Formula; Space group; System; experimental value; Theory; Remark; Mean atomic volume [Å^3/atom]
F₈HfIn₂; C2/m, No. 12; -; -; r²SCAN; -; 17.3
C₃Hf₂V₂; R3m, No. 160; -; -; PBEsol; -; 11.7
C₃Nb₂Ta₂Ti₂; C2/m, No. 12; -0.75% (001) biaxial strain; -; PBEsol; -; 13.3
Ge₂In₂S₇; Fd3̄m, No. 227; pressure: 8 GPa; -; SOGGA; -; 18.4
Pb₅Se₅TeZn; P3, No. 143; -; -; PET-OMat-S (machine-learned potential); -; 36.5
thortveitite (Sc2Si2O7); C2/m; -; volume = 11.47 Å³/atom (diffraction); SevenNet-0 (machine-learned potential); -; 11.8
F₆OsRb; R3̄m, No. 166; -; -; HSE06; -; 17.5
NbRh₅V₄; P4/mmm, No. 123; +1.2% strain applied along the [100] axis; -; PBEsol; -; 13.8
Al₂HfN₄Zr; R3m, No. 160; -; -; PET-OMat-S (machine-learned potential); -; 10.3
Y4Zn3In; R-3m; -1% biaxial strain in the (11-20) plane; -; r²SCAN; -; 23.4
Ti2Cu3Ga; Cmmm; -; -; HSE06; doubtful; 14.3
CoNi₈Pt₂; C2/m, No. 12; +0.5% (010) biaxial strain; -; EAM (force field); -; 11.4
PPb; R3̄m, No. 166; -; -; rev-vdW-DF2; -; 29.0
Ir₂NiSe₄; C2/m, No. 12; -; -; SevenNet-l3i5 (machine-learned potential); -; 18.9
rock-salt InP; Fm3̄m, No. 225; -; InP (F-43m): volume = 25.27 Å³/atom (diffraction); HSE06; -; 20.5
Ti3Cu2In3; P-62m; +0.8% biaxial strain in the (0001) plane; -; SevenNet-l3i5 (machine-learned potential); -; 17.9